At the r²SCAN level, SrRb2O2 in P-3m1, No. 164 (remark: without LO-TO splitting) shows a top zone-centre optical mode of 378 cm^-1.
According to r²SCAN, SnCu in P21/m, No. 11 has a cell volume per atom of 18.2 Å³ per atom. Measurements on SnCu (P63/mmc) find a volume of 19.33 Å³/atom (diffraction).
According to WC, La4O in Pm-3m, No. 221 has an electronic DOS in a window of about ±0.2 eV centered on the Fermi energy of 1.118 states/eV per atom.
According to PBEsol, Mg2GeSiN4 in I-4 has an effective mass of electrons of 0.35 m0.
At the MS0 level, Cs2ThCl4IBr in Cm shows a cell volume per atom of 38.9 Å³ per atom.
According to r²SCAN+rVV10, Ga4NP3 in P3m1, No. 156 has a cell volume per atom of 17.8 Å³ per atom.
According to PBEsol, Ti2Ge5C7 in R3m, No. 160 (-2.4% biaxial strain in the (0001) plane) has a cell volume per atom of 11.8 Å³ per atom.
At the PBEsol level, BaMgCu2 in R-3m shows an E_f of -0.03 eV atom⁻¹.